Simulation summary

compound, space group, system, method, remark, magnetic moment [μB per atom], experiment
CrPS4, C2/m, -2.25% biaxial strain in the (001) plane, DFT-HSE06, -, 0.50, -
GaFe2Mn, I4/mmm, +0.75% biaxial strain in the (001) plane, DFT-PBEsol, -, 0.00, -
LiMgPdSn-type CoFeMnSi, -, on the lattice of RuFeCoSi, DFT (LDA), -, 0.96, "unstrained CoFeMnSi (F-43m): saturation moment per atom 1.012 μB (5 K, SQUID magnetometry)"
CrTi4N3, P63/mmc, on the lattice of Ti4AlN3, DFT-PBEsol, -, 0.33, -
Li2MnCoAs2, P-4m2, +1.2% biaxial strain in the (001) plane, DFT-PBEsol, doubtful, 0.24, -
MgCoTi2O6, R3, +1.2% uniaxial strain along [1-100], LDA+U, -, 0.30, -
TiCr5La3O14, P321, -, DFT-r2SCAN, -, 0.65, -
Ba4CrW2O12, R-3m, -, PBE+U, -, 0.10, -